Relaxed structures from a DFT study of Ir on As's site in As2Se3 (P21/c)

They can include metastable forms and reference structures, such as a clean host or a free molecule. Learned potentials proposed many of the starting structures, and made any amorphous part.

A periodic cell (As47IrSe72, charge +1, atomic moments summing to 0.7 μB), relaxed in r2SCAN+rVV10:
120
Lattice="0.1042 9.9959 12.0943 -0.1042 9.9959 -12.0943 -12.9675 9.9959 -0.0064" pbc="T T T"
Se -2.515 12.159 -10.728
Se -6.422 15.913 -10.244
As -11.308 18.132 -9.268
As -3.864 13.283 -9.021
Se -0.599 10.854 -8.004
Se -4.274 11.057 -7.999
Se -8.389 17.021 -7.531
Se -12.735 17.191 -7.516
Se -6.639 13.797 -7.26
Se -2.391 13.675 -7.168
Ir -2.383 11.344 -6.344
As -6.044 11.686 -6.345
As -10.36 21.709 -6.242
As -6.957 18.211 -5.929
As -11.208 18.278 -5.936
As -2.843 8.885 -5.762
Se -1.974 6.718 -5.017
Se -1.997 16.126 -4.855
Se -10.642 16.19 -4.904
Se -6.307 16.161 -4.867
Se -0.632 11.946 -4.791
Se -4.374 12.607 -4.79
Se -8.958 22.959 -4.652
Se -8.936 12.973 -4.616
Se -8.447 19.047 -4.186
Se -4.143 19.054 -4.211
Se -4.439 9.18 -4.002
Se -12.497 19.144 -4.021
As -4.834 6.935 -3.211
As -0.444 7.037 -3.204
As -9.065 16.924 -3.212
As -4.75 16.958 -3.186
As -0.445 16.956 -3.181
As -6.011 11.87 -2.887
As -10.338 11.978 -2.869
As -10.346 21.98 -2.907
As -6.045 21.976 -2.913
As -1.87 11.615 -2.684
Se -2.292 4.194 -1.957
Se -2.289 13.905 -2.043
Se -6.531 14.065 -1.996
Se -10.97 24.092 -1.93
Se -10.907 14.082 -1.837
Se -6.236 7.919 -1.459
Se -1.834 8.007 -1.457
Se -10.47 17.933 -1.484
Se -6.167 17.978 -1.473
Se -1.875 17.956 -1.468
Se -0.18 1.241 -1.241
Se -8.714 11.206 -1.234
Se -8.809 21.194 -1.215
Se -4.446 21.261 -1.245
Se -0.088 11.13 -1.133
Se -4.57 11.181 -1.096
As -3.827 3.356 -0.252
As -8.065 13.281 -0.233
As -3.806 13.293 -0.21
As -12.478 23.263 -0.206
As -8.151 23.261 -0.187
As -12.484 13.255 -0.144
As -4.795 6.742 0.137
As -0.426 6.767 0.135
As -9.086 16.731 0.147
As -9.144 26.755 0.132
As -4.74 16.817 0.161
As -0.494 16.766 0.178
Se -8.444 8.822 1.144
Se -4.123 18.922 1.124
Se -12.772 28.858 1.122
Se -4.137 8.799 1.173
Se -12.747 18.806 1.186
Se -8.48 18.816 1.15
Se -6.719 12.095 1.439
Se -2.416 12.107 1.434
Se -11.063 22.09 1.426
Se -6.746 22.05 1.425
Se -11.186 12.025 1.528
Se -1.967 5.926 1.84
Se -10.617 15.889 1.851
Se -6.23 15.995 1.911
Se -10.655 25.977 1.88
Se -2.013 16.038 1.951
As -6.888 8.044 2.831
As -2.556 8.036 2.843
As -6.915 18.108 2.849
As -2.473 18.264 2.78
As -11.195 18.003 2.858
As -8.18 13.083 3.142
As -12.702 13.012 3.238
As -3.829 13.112 3.169
As -12.461 23.108 3.153
As -8.152 23.058 3.156
Se -8.75 10.942 4.107
Se -4.378 10.976 4.144
Se -0.106 11.001 4.148
Se -8.756 20.936 4.134
Se -3.949 6.995 4.559
Se -12.629 16.999 4.562
Se -8.315 17.049 4.553
Se -3.91 17.551 4.646
Se -6.613 13.831 4.828
Se -10.865 23.856 4.819
Se -11.082 13.739 4.905
Se -2.269 13.909 4.855
As -5.928 11.774 5.848
As -1.594 11.854 5.884
As -10.264 21.79 5.871
As -2.532 8.182 6.167
As -11.251 18.241 6.169
As -6.966 18.278 6.184
Se -10.588 16.184 7.198
Se -6.284 16.208 7.181
Se -4.558 13.013 7.458
Se -0.184 13.092 7.463
Se -12.763 19.076 7.893
Se -8.486 19.092 7.904
As -9.041 16.963 8.89
As -1.606 12.066 9.17
Se -6.569 14.095 10.162
Se -10.441 17.977 10.62

A periodic cell (As23IrSe36, charge +2), relaxed in r2SCAN+rVV10 with forces of up to 0.18 eV/Å left:
60
Lattice="0 9.9959 0 0.1042 0 12.0943 12.9675 0 0.0064" pbc="T T T"
As 4.905 3.255 0.008
As 12.461 6.847 0.121
As 3.717 6.796 0.164
As 8.102 6.798 0.198
Se 4.375 8.825 1.239
Se 10.581 2.177 1.296
Se 8.754 8.824 1.284
Se 12.96 8.881 1.267
Se 1.946 2.044 1.502
Se 6.277 1.995 1.582
Se 10.886 5.886 1.783
Se 6.539 5.896 1.857
Se 2.169 5.959 1.862
As 9.199 3.316 2.902
As 5.933 7.985 2.894
As 10.341 7.953 2.886
As 1.615 8.066 2.888
As 0.532 2.899 3.308
As 4.885 3.017 3.333
Se 4.218 0.887 4.245
Se 9.171 1.199 4.231
Se 12.594 0.947 4.367
Se 10.962 4.093 4.483
Se 8.957 6.843 4.607
Se 4.567 6.925 4.612
Se 0.256 7.011 4.61
Se 2.055 3.818 4.909
Se 6.56 3.696 4.958
As 7.288 1.587 5.816
Ir 10.921 2.16 5.758
As 2.696 1.744 5.943
As 6.026 8.095 6.199
As 10.36 8.107 6.208
As 1.638 8.245 6.213
Se 8.998 2.559 7.246
Se 11.035 6.041 7.247
Se 6.613 6.074 7.334
Se 2.316 6.209 7.285
Se 12.608 2.95 7.431
Se 4.138 2.987 7.498
Se 8.832 8.943 7.903
Se 0.073 9.036 7.902
Se 4.519 9.077 7.878
As 12.569 6.904 8.934
As 8.219 6.871 8.959
As 3.87 7.014 8.956
As 11.371 1.945 9.247
As 2.814 1.995 9.25
As 6.77 1.902 9.429
Se 10.701 4.085 10.145
Se 2.298 4.074 10.317
Se 6.449 4.137 10.31
Se 6.826 7.962 10.646
Se 11.127 7.973 10.61
Se 2.458 8.067 10.656
Se 4.664 1.187 10.777
Se 8.464 1.157 10.944
Se 13.001 1.239 10.912
As 9.169 3.304 11.823
As 0.658 3.285 11.955

A periodic cell (As47IrSe72, charge +2), relaxed in r2SCAN+rVV10:
120
Lattice="0.1042 9.9959 12.0943 -0.1042 9.9959 -12.0943 -12.9675 9.9959 -0.0064" pbc="T T T"
Se -2.432 12.133 -10.854
Se -6.498 15.871 -10.264
As -3.777 13.301 -9.23
As -11.396 18.023 -9.242
Se -3.95 11.193 -7.905
Se -0.532 10.864 -7.668
Se -1.993 13.977 -7.645
Se -8.47 16.946 -7.514
Se -4.092 16.856 -7.527
Se -12.812 17.031 -7.516
Se -6.52 13.777 -7.263
As -5.794 11.719 -6.313
Ir -2.199 12.084 -6.312
As -10.384 21.716 -6.129
As -2.744 8.301 -5.884
As -7.041 18.148 -5.933
As -11.404 18.244 -5.915
Se -2.094 6.23 -4.885
Se -4.106 12.75 -4.91
Se -2.064 16.068 -4.859
Se -10.763 16.184 -4.875
Se -6.403 16.12 -4.816
Se -0.547 12.844 -4.61
Se -8.952 12.967 -4.643
Se -8.953 22.959 -4.597
Se -8.533 19.044 -4.218
Se -4.206 19.019 -4.243
Se -12.897 19.089 -4.186
Se -4.269 9.078 -4.145
As -4.859 6.94 -3.201
As -0.503 6.964 -3.215
As -4.809 16.946 -3.182
As -0.496 16.896 -3.189
As -9.179 16.951 -3.213
As -10.282 11.952 -2.908
As -6.057 21.923 -2.898
As -1.804 11.938 -2.773
As -10.37 21.989 -2.841
As -6.274 11.942 -2.648
Se -2.258 4.086 -2.054
Se -10.859 14.012 -1.822
Se -2.423 14.057 -1.779
Se -6.633 14.177 -1.777
Se -10.902 24.113 -1.849
Se -6.266 7.946 -1.47
Se -1.916 7.978 -1.485
Se -1.922 17.946 -1.488
Se -10.573 17.978 -1.487
Se -6.217 17.985 -1.474
Se -8.411 11.207 -1.373
Se -4.429 21.163 -1.273
Se -0.15 1.158 -1.226
Se -0.1 11.22 -1.199
Se -8.766 21.182 -1.196
Se -4.652 11.163 -1.08
As -3.803 3.288 -0.36
As -12.52 13.222 -0.189
As -8.101 23.232 -0.149
As -12.434 23.262 -0.142
As -3.904 13.243 -0.049
As -8.094 13.271 -0.038
As -4.867 6.727 0.126
As -0.469 6.788 0.067
As -9.19 16.736 0.112
As -4.808 16.79 0.14
As -0.539 16.752 0.146
As -9.197 26.753 0.126
Se -8.525 8.801 1.193
Se -4.216 8.761 1.21
Se -12.882 18.807 1.19
Se -8.546 18.779 1.169
Se -4.198 18.842 1.204
Se -12.869 28.814 1.191
Se -11.02 22.024 1.43
Se -6.647 22.012 1.449
Se -11.18 11.996 1.485
Se -6.757 12.004 1.534
Se -2.444 11.99 1.461
Se -2.021 5.877 1.778
Se -10.708 15.88 1.829
Se -6.324 15.903 1.854
Se -2.055 15.915 1.868
Se -10.697 25.908 1.855
As -2.62 7.959 2.84
As -11.265 18.004 2.823
As -6.966 18.008 2.836
As -6.961 7.98 2.86
As -2.62 18.039 2.865
As -3.824 12.96 3.23
As -12.436 23.01 3.153
As -8.052 23.001 3.195
As -8.183 13.024 3.254
As -12.526 12.806 3.355
Se -0.029 10.873 4.126
Se -4.42 10.833 4.199
Se -8.814 10.893 4.197
Se -8.669 20.878 4.153
Se -12.665 16.993 4.557
Se -8.359 17.004 4.578
Se -4.043 17.077 4.605
Se -10.841 23.779 4.813
Se -2.208 13.735 4.859
Se -10.991 13.777 4.915
Se -6.58 13.755 4.894
As -10.232 21.702 5.835
As -5.934 11.681 5.911
As -1.53 11.673 5.868
As -2.591 8.127 6.157
As -11.288 18.225 6.165
As -6.953 18.234 6.168
Se -10.634 16.189 7.243
Se -6.362 16.185 7.245
Se -0.098 12.898 7.45
Se -4.53 12.919 7.478
Se -12.831 19.024 7.882
Se -8.494 19.111 7.881
As -9.068 17.003 8.911
As -1.571 11.927 9.14
Se -6.513 14.06 10.193
Se -10.48 18.02 10.635

A periodic cell (As47IrSe72, charge +2), relaxed in r2SCAN+rVV10:
120
Lattice="0.1042 9.9959 12.0943 -0.1042 9.9959 -12.0943 -12.9675 9.9959 -0.0064" pbc="T T T"
Se -2.453 12.126 -10.849
Se -6.503 15.883 -10.27
As -3.783 13.311 -9.235
As -11.4 18.031 -9.236
Se -3.941 11.208 -7.892
Se -1.977 13.991 -7.664
Se -0.542 10.859 -7.647
Se -4.08 16.842 -7.529
Se -8.467 16.945 -7.52
Se -12.808 17.021 -7.517
Se -6.537 13.775 -7.256
As -5.807 11.711 -6.32
Ir -2.196 12.126 -6.303
As -10.384 21.718 -6.127
As -2.746 8.282 -5.883
As -7.039 18.135 -5.926
As -11.4 18.233 -5.914
Se -2.088 6.213 -4.889
Se -4.118 12.699 -4.881
Se -2.052 16.051 -4.864
Se -10.751 16.173 -4.878
Se -6.394 16.107 -4.818
Se -0.541 12.892 -4.618
Se -8.951 12.971 -4.644
Se -8.961 22.97 -4.593
Se -4.275 9.067 -4.153
Se -8.54 19.036 -4.222
Se -4.207 19.005 -4.247
Se -12.908 19.079 -4.197
As -4.858 6.935 -3.197
As -0.507 6.957 -3.214
As -9.179 16.944 -3.207
As -4.809 16.934 -3.176
As -0.496 16.887 -3.184
As -10.284 11.951 -2.914
As -6.052 21.921 -2.912
As -1.782 11.934 -2.788
As -10.362 21.984 -2.837
As -6.287 11.948 -2.645
Se -2.255 4.084 -2.045
Se -10.854 14.01 -1.822
Se -2.411 14.048 -1.789
Se -6.636 14.176 -1.767
Se -10.903 24.109 -1.85
Se -6.261 7.953 -1.469
Se -1.914 7.977 -1.485
Se -10.572 17.977 -1.485
Se -6.216 17.981 -1.476
Se -1.918 17.951 -1.492
Se -8.427 11.203 -1.363
Se -4.448 21.16 -1.265
Se -0.159 1.154 -1.22
Se -0.105 11.216 -1.185
Se -8.77 21.179 -1.192
Se -4.657 11.166 -1.088
As -3.817 3.287 -0.365
As -12.521 13.223 -0.2
As -8.091 23.229 -0.15
As -3.901 13.246 -0.064
As -12.433 23.261 -0.146
As -8.107 13.265 -0.033
As -4.864 6.734 0.128
As -0.466 6.79 0.07
As -9.185 16.743 0.119
As -4.81 16.794 0.149
As -9.198 26.758 0.13
As -0.541 16.756 0.152
Se -8.523 8.81 1.188
Se -4.192 8.765 1.206
Se -12.869 18.808 1.185
Se -8.536 18.789 1.168
Se -4.189 18.846 1.203
Se -12.868 28.821 1.192
Se -11.016 22.03 1.431
Se -11.15 12.029 1.482
Se -6.757 12.009 1.54
Se -2.448 11.995 1.454
Se -6.665 22.003 1.452
Se -2.023 5.875 1.766
Se -10.711 15.886 1.827
Se -6.332 15.91 1.858
Se -2.06 15.915 1.868
Se -10.706 25.918 1.853
As -2.609 7.952 2.843
As -11.266 18.006 2.829
As -6.968 18.014 2.844
As -6.966 7.99 2.86
As -2.621 18.037 2.87
As -3.82 12.976 3.219
As -12.434 23.016 3.151
As -8.063 23.004 3.19
As -8.182 13.034 3.255
As -12.523 12.784 3.362
Se -0.026 10.883 4.13
Se -8.808 10.904 4.204
Se -4.414 10.852 4.194
Se -8.667 20.882 4.157
Se -12.661 16.986 4.56
Se -8.358 16.999 4.579
Se -4.045 17.067 4.6
Se -10.856 23.782 4.825
Se -2.222 13.748 4.863
Se -11.006 13.775 4.922
Se -6.589 13.769 4.896
As -10.23 21.707 5.833
As -5.933 11.694 5.9
As -1.537 11.685 5.862
As -2.589 8.113 6.162
As -11.285 18.217 6.171
As -6.95 18.226 6.17
Se -10.619 16.178 7.234
Se -6.339 16.176 7.231
Se -4.527 12.927 7.471
Se -0.109 12.903 7.454
Se -12.836 19.011 7.88
Se -8.495 19.103 7.875
As -9.065 16.996 8.913
As -1.573 11.924 9.14
Se -6.509 14.053 10.186
Se -10.479 18.018 10.632

A periodic cell (As47IrSe72, charge -2), relaxed in r2SCAN+rVV10:
120
Lattice="0.1042 9.9959 12.0943 -0.1042 9.9959 -12.0943 -12.9675 9.9959 -0.0064" pbc="T T T"
Se -2.532 11.95 -10.509
Se -6.426 15.915 -10.265
As -11.368 18.048 -9.351
As -3.659 12.864 -8.515
Se -4.832 10.871 -7.886
Se -12.859 20.505 -7.869
Se -8.389 17.017 -7.554
Se -12.748 17.059 -7.581
Se -6.851 13.868 -7.208
Se -2.057 12.855 -6.735
As -10.296 21.682 -6.202
As -6.214 11.819 -6.136
As -11.188 18.196 -6.1
As -6.987 18.234 -5.945
As -2.731 8.966 -5.756
Ir -1.128 10.745 -5.617
Se -2.013 6.746 -4.995
Se -2.106 16.141 -4.922
Se -10.674 16.181 -4.898
Se -6.343 16.191 -4.87
Se -9.042 13.019 -4.557
Se -4.692 12.982 -4.604
Se -12.943 22.769 -4.606
Se -8.963 22.963 -4.557
Se -12.567 19.314 -4.344
Se -8.509 19.087 -4.231
Se -4.206 19.096 -4.241
Se -4.463 9.303 -4.078
As -0.47 7.185 -3.277
As -1.731 11.867 -3.336
As -4.837 7.069 -3.244
As -9.098 16.969 -3.232
As -4.775 16.994 -3.191
As -0.585 16.961 -3.21
As -10.428 21.963 -2.864
As -10.412 12.01 -2.809
As -6.034 12.044 -2.801
As -6.056 22.048 -2.795
Se -11.076 24.053 -1.862
Se -10.975 14.114 -1.776
Se -6.671 14.16 -1.82
Se -2.349 4.166 -1.707
Se -2.12 14.385 -1.557
Se -6.281 7.982 -1.481
Se -1.895 8.028 -1.504
Se -10.493 17.995 -1.499
Se -6.189 18.014 -1.477
Se -1.935 18.077 -1.504
Se -0.353 11.054 -1.378
Se -0.206 1.25 -1.156
Se -8.808 11.22 -1.176
Se -4.369 11.366 -1.208
Se -8.8 21.205 -1.18
Se -4.484 21.242 -1.13
As -12.768 23.131 -0.319
As -8.15 13.26 -0.105
As -3.714 13.444 -0.122
As -8.206 23.23 -0.097
As -3.835 3.248 0.029
As -12.462 13.239 -0.028
As -4.848 6.77 0.09
As -0.482 6.795 0.092
As -0.63 16.702 0.081
As -9.124 16.773 0.131
As -9.184 26.698 0.094
As -4.762 16.832 0.16
Se -8.513 8.776 1.121
Se -4.171 8.831 1.12
Se -12.803 18.85 1.133
Se -12.812 28.785 1.057
Se -8.487 18.835 1.171
Se -4.187 18.932 1.169
Se -6.693 12.04 1.444
Se -11.217 21.937 1.425
Se -11.068 11.964 1.483
Se -2.424 12.064 1.51
Se -6.783 22.057 1.526
Se -2.008 5.925 1.791
Se -10.663 15.928 1.828
Se -10.707 25.876 1.788
Se -6.287 15.956 1.864
Se -2.103 16.052 1.916
As -6.925 8.047 2.794
As -2.614 8.033 2.798
As -11.263 18.049 2.821
As -2.489 18.278 2.79
As -6.926 18.056 2.853
As -12.543 23.002 3.123
As -8.127 12.989 3.185
As -3.824 13.083 3.217
As -8.27 23.018 3.207
As -12.563 12.738 3.347
Se -8.605 10.866 4.195
Se -4.38 10.971 4.247
Se -8.829 20.906 4.238
Se -0.194 10.96 4.269
Se -4.003 6.99 4.522
Se -12.679 17.002 4.524
Se -8.351 17.037 4.557
Se -3.813 17.475 4.654
Se -10.879 13.699 4.832
Se -10.974 23.819 4.818
Se -6.584 13.841 4.864
Se -2.302 13.929 4.922
As -10.349 21.798 5.931
As -5.922 11.816 5.952
As -1.663 11.883 5.987
As -2.607 8.212 6.127
As -11.31 18.227 6.151
As -6.988 18.293 6.167
Se -10.666 16.166 7.183
Se -6.274 16.245 7.178
Se -4.562 13.084 7.566
Se -0.263 13.124 7.58
Se -12.83 19.067 7.867
Se -8.523 19.075 7.893
As -9.092 16.938 8.858
As -1.665 12.089 9.304
Se -6.552 14.145 10.32
Se -10.487 17.933 10.594

A periodic cell (As23IrSe36, charge -2), relaxed in r2SCAN+rVV10 with forces of up to 0.15 eV/Å left:
60
Lattice="0 9.9959 0 0.1042 0 12.0943 12.9675 0 0.0064" pbc="T T T"
As 8.245 6.722 0.221
As 3.888 6.695 0.279
As 12.507 6.721 0.293
Se 0.312 8.819 1.195
Se 4.516 8.785 1.241
Se 8.781 8.848 1.184
Se 6.136 2.058 1.431
Se 10.526 2.158 1.407
Se 1.729 2.113 1.544
Se 2.343 5.917 2.017
Se 6.713 5.924 1.987
Se 11.008 6.059 2.089
As 6.119 8.052 2.923
As 10.471 8.306 2.859
As 9.13 3.361 3.049
As 1.758 8.064 2.979
As 4.677 3.058 3.138
As 0.167 3.131 3.239
Se 4.061 0.923 4.078
Se 12.423 0.99 4.127
Se 8.785 1.123 4.093
Se 4.731 7.023 4.671
Se 0.256 7.148 4.685
Se 6.277 3.757 4.845
Se 10.562 3.963 4.824
Se 9.168 7.737 4.752
Se 1.847 3.797 4.882
As 6.985 1.643 5.7
Ir 10.612 1.509 5.77
As 2.492 1.7 5.818
As 6.185 8.154 6.288
As 1.724 8.225 6.352
As 10.645 9.125 6.356
Se 8.658 2.613 7.223
Se 2.443 6.101 7.244
Se 6.99 6.096 7.207
Se 12.408 2.37 7.315
Se 3.992 2.789 7.44
Se 11.03 6.012 7.385
Se 4.66 8.914 8.03
Se 8.938 9.118 8.097
Se 0.314 8.906 8.169
As 8.688 6.82 8.821
As 12.554 6.669 8.986
As 4.003 6.788 8.959
As 7.092 1.719 9.134
As 2.622 1.823 9.22
As 11.25 1.713 9.255
Se 6.464 3.912 10.003
Se 10.654 3.944 10.067
Se 2.059 3.972 10.162
Se 6.97 7.732 10.631
Se 2.603 7.816 10.678
Se 11.212 7.835 10.734
Se 4.259 1.085 10.863
Se 8.48 1.095 10.955
Se 12.906 1.104 10.955
As 4.935 3.192 11.781
As 9.19 3.244 11.846
As 0.503 3.217 11.9

A periodic cell (As47IrSe72, charge -2), relaxed in r2SCAN+rVV10:
120
Lattice="0.1042 9.9959 12.0943 -0.1042 9.9959 -12.0943 -12.9675 9.9959 -0.0064" pbc="T T T"
Se -2.591 12.106 -10.694
Se -6.457 15.937 -10.214
As -11.362 18.002 -9.197
As -3.939 13.326 -9.027
Se -0.672 10.917 -7.911
Se -4.291 11.131 -7.948
Se -8.429 17.026 -7.495
Se -12.847 17.055 -7.47
Se -6.712 13.82 -7.266
Se -2.41 13.919 -7.314
Ir -2.446 11.545 -6.294
As -6.052 11.74 -6.308
As -10.54 21.691 -6.245
As -11.403 18.238 -5.858
As -7.028 18.231 -5.895
As -2.447 9.168 -5.722
Se -4.357 12.762 -4.856
Se -1.993 16.126 -4.899
Se -10.702 16.152 -4.87
Se -6.362 16.166 -4.873
Se -2.211 6.151 -4.716
Se -0.679 12.482 -4.741
Se -8.973 12.88 -4.573
Se -9.119 22.886 -4.63
Se -4.153 19.031 -4.159
Se -12.806 18.995 -4.053
Se -8.522 19.023 -4.14
Se -4.151 9.231 -4.007
As -4.42 6.93 -3.302
As -0.57 6.787 -3.191
As -9.118 16.882 -3.2
As -4.774 16.904 -3.199
As -0.434 16.887 -3.205
As -5.891 11.845 -2.911
As -10.529 21.925 -2.876
As -6.188 21.945 -2.882
As -1.816 11.774 -2.788
As -10.339 11.862 -2.814
Se -2.436 4.059 -1.954
Se -6.534 14.017 -1.998
Se -2.318 13.992 -1.896
Se -11.043 24.067 -1.9
Se -10.958 13.973 -1.827
Se -6.204 7.907 -1.477
Se -6.182 17.899 -1.483
Se -1.85 17.903 -1.486
Se -1.851 7.922 -1.407
Se -10.493 17.862 -1.436
Se -8.668 11.132 -1.223
Se -8.928 21.163 -1.192
Se -4.607 21.179 -1.226
Se -0.144 11.14 -1.118
Se -4.513 11.191 -1.081
As -3.906 3.256 -0.214
As -8.055 13.221 -0.239
As -8.266 23.235 -0.182
As -12.542 13.185 -0.12
As -3.833 13.309 -0.131
As -12.539 23.236 -0.148
As -4.848 6.747 0.097
As -4.694 16.779 0.148
As -0.448 6.723 0.172
As -9.045 16.688 0.159
As -0.497 16.693 0.18
As -9.098 26.737 0.17
Se -4.11 18.892 1.089
Se -12.715 28.768 1.119
Se -8.566 8.815 1.229
Se -4.181 8.783 1.195
Se -12.704 18.773 1.191
Se -8.398 18.768 1.165
Se -6.823 22.043 1.436
Se -11.26 11.973 1.54
Se -6.747 12.05 1.473
Se -2.452 12.096 1.504
Se -11.111 22.061 1.483
Se -1.93 5.942 1.936
Se -10.541 15.867 1.902
Se -6.163 15.943 1.909
Se -2.033 16.011 1.938
Se -10.636 25.883 1.899
As -6.768 18.074 2.847
As -2.476 18.252 2.817
As -6.939 8.06 2.856
As -2.586 8.076 2.853
As -11.141 17.996 2.86
As -12.8 13.03 3.241
As -8.259 13.032 3.154
As -3.867 13.099 3.229
As -8.223 23.038 3.177
As -12.498 23.089 3.207
Se -8.867 10.908 4.125
Se -4.478 10.963 4.177
Se -0.184 10.968 4.151
Se -8.751 20.897 4.16
Se -4.02 7.126 4.581
Se -12.585 17.026 4.573
Se -8.154 17.083 4.602
Se -3.827 17.695 4.674
Se -11.123 13.753 4.861
Se -6.72 13.81 4.863
Se -2.309 13.881 4.915
Se -10.897 23.779 4.891
As -6.034 11.747 5.877
As -1.651 11.792 5.913
As -10.276 21.696 5.902
As -2.558 8.218 6.195
As -11.179 18.213 6.193
As -6.739 18.267 6.228
Se -10.512 16.146 7.193
Se -6 16.198 7.173
Se -4.652 12.945 7.504
Se -0.18 12.882 7.516
Se -12.698 19.022 7.922
Se -8.333 19.02 7.932
As -8.935 16.897 8.887
As -1.669 11.932 9.206
Se -6.681 14.078 10.176
Se -10.38 17.896 10.599
Se -0.136 11.15 10.901

A periodic cell (As23IrSe36, charge -1, atomic moments summing to 0.7 μB), relaxed in r2SCAN+rVV10 with forces of up to 0.13 eV/Å left:
60
Lattice="0 9.9959 0 0.1042 0 12.0943 12.9675 0 0.0064" pbc="T T T"
As 3.896 6.718 0.24
As 8.3 6.766 0.222
As 12.537 6.768 0.247
Se 0.317 8.87 1.149
Se 8.849 8.902 1.145
Se 4.569 8.818 1.171
Se 10.482 2.243 1.344
Se 6.115 2.112 1.395
Se 1.709 2.154 1.499
Se 2.358 5.965 1.979
Se 6.776 5.974 1.971
Se 11.025 6.09 2.04
As 10.526 8.331 2.822
As 1.786 8.125 2.916
As 6.134 8.104 2.882
As 9.078 3.349 3.033
As 4.665 3.11 3.109
As 0.165 3.154 3.198
Se 4.044 0.969 4.029
Se 12.414 1.005 4.077
Se 8.772 1.108 4.068
Se 4.736 7.058 4.605
Se 0.29 7.21 4.629
Se 9.192 7.671 4.701
Se 6.277 3.782 4.818
Se 10.518 3.898 4.843
Se 1.823 3.828 4.853
Ir 10.62 1.495 5.741
As 6.958 1.658 5.666
As 2.501 1.737 5.778
As 6.168 8.193 6.24
As 1.762 8.29 6.283
As 10.549 9.02 6.352
Se 8.624 2.606 7.212
Se 6.926 6.133 7.197
Se 2.444 6.163 7.192
Se 11.131 6.274 7.218
Se 12.378 2.34 7.279
Se 3.984 2.834 7.408
Se 4.658 8.957 7.988
Se 0.341 9.003 8.097
Se 8.848 9.148 8.078
As 4.004 6.828 8.914
As 12.618 6.787 8.93
As 8.527 6.886 8.872
As 7.033 1.765 9.124
As 11.186 1.745 9.249
As 2.61 1.867 9.182
Se 6.41 3.963 9.966
Se 10.652 4.001 9.989
Se 2.045 4.017 10.118
Se 6.972 7.785 10.625
Se 2.619 7.852 10.649
Se 11.241 7.884 10.683
Se 4.234 1.123 10.833
Se 8.452 1.183 10.941
Se 12.852 1.158 10.926
As 4.892 3.235 11.756
As 9.15 3.349 11.781
As 0.488 3.273 11.852

A periodic cell (As47IrSe72, charge -1, atomic moments summing to 0.7 μB), relaxed in r2SCAN+rVV10:
120
Lattice="0.1042 9.9959 12.0943 -0.1042 9.9959 -12.0943 -12.9675 9.9959 -0.0064" pbc="T T T"
Se -2.592 12.146 -10.713
Se -6.459 15.922 -10.222
As -11.379 18.061 -9.207
As -3.962 13.293 -9.02
Se -4.306 11.083 -7.96
Se -0.673 10.898 -7.939
Se -8.438 17.025 -7.508
Se -12.857 17.12 -7.474
Se -6.711 13.801 -7.262
Se -2.461 13.821 -7.246
Ir -2.434 11.471 -6.309
As -6.07 11.708 -6.319
As -10.514 21.698 -6.245
As -7.021 18.226 -5.907
As -11.395 18.282 -5.87
As -2.582 9.028 -5.709
Se -2.077 6.371 -4.862
Se -2.031 16.125 -4.868
Se -10.713 16.189 -4.889
Se -6.352 16.169 -4.866
Se -0.683 12.354 -4.759
Se -4.397 12.709 -4.832
Se -8.998 12.92 -4.586
Se -9.099 22.908 -4.635
Se -8.506 19.043 -4.159
Se -4.165 19.054 -4.17
Se -4.306 9.221 -4.025
Se -12.782 19.044 -4.047
As -0.516 6.852 -3.194
As -4.678 6.969 -3.236
As -9.131 16.911 -3.209
As -4.78 16.939 -3.187
As -0.47 16.916 -3.185
As -5.966 11.854 -2.9
As -10.502 21.942 -2.879
As -6.162 21.957 -2.887
As -1.852 11.737 -2.777
As -10.385 11.921 -2.832
Se -2.406 4.12 -1.974
Se -6.564 14.035 -1.996
Se -2.356 13.969 -1.931
Se -11.046 24.078 -1.905
Se -10.984 14.031 -1.834
Se -6.213 7.901 -1.473
Se -10.51 17.904 -1.455
Se -6.193 17.938 -1.468
Se -1.883 17.933 -1.466
Se -1.878 7.932 -1.43
Se -0.247 1.197 -1.207
Se -8.736 11.172 -1.221
Se -8.906 21.176 -1.2
Se -4.564 21.222 -1.227
Se -0.157 11.143 -1.129
Se -4.565 11.183 -1.088
As -3.902 3.314 -0.236
As -8.089 13.251 -0.236
As -3.863 13.296 -0.15
As -12.553 23.247 -0.165
As -8.259 23.247 -0.182
As -12.561 13.227 -0.129
As -4.822 6.74 0.143
As -0.483 6.739 0.162
As -9.091 16.716 0.156
As -0.518 16.724 0.188
As -4.742 16.794 0.165
As -9.168 26.729 0.168
Se -4.159 18.902 1.129
Se -12.759 28.809 1.124
Se -8.541 8.807 1.186
Se -4.199 8.801 1.199
Se -12.77 18.786 1.196
Se -8.462 18.794 1.173
Se -6.821 22.056 1.439
Se -11.273 12.008 1.537
Se -6.78 12.054 1.458
Se -2.479 12.084 1.481
Se -11.134 22.069 1.464
Se -1.985 5.936 1.915
Se -10.595 15.88 1.886
Se -6.228 15.954 1.914
Se -10.681 25.922 1.915
Se -2.041 16.029 1.959
As -6.946 8.05 2.845
As -2.493 18.265 2.808
As -2.605 8.065 2.86
As -11.202 18.002 2.86
As -6.867 18.075 2.856
As -12.783 13.032 3.248
As -8.267 13.045 3.152
As -3.898 13.083 3.206
As -8.231 23.047 3.175
As -12.533 23.08 3.19
Se -8.859 10.917 4.116
Se -4.493 10.95 4.163
Se -0.192 10.961 4.155
Se -8.805 20.915 4.153
Se -4.018 7.072 4.585
Se -12.635 17.014 4.576
Se -8.269 17.054 4.585
Se -3.844 17.656 4.695
Se -6.711 13.812 4.849
Se -11.113 13.756 4.868
Se -2.336 13.873 4.888
Se -10.937 23.81 4.865
As -6.039 11.751 5.87
As -1.673 11.8 5.902
As -10.314 21.739 5.897
As -2.569 8.206 6.191
As -11.239 18.222 6.19
As -6.887 18.269 6.208
Se -10.585 16.155 7.208
Se -6.178 16.21 7.192
Se -4.653 12.968 7.482
Se -0.231 12.957 7.493
Se -12.745 19.044 7.925
Se -8.434 19.053 7.933
As -9.019 16.923 8.894
As -1.685 11.978 9.197
Se -6.676 14.086 10.17
Se -10.443 17.928 10.62
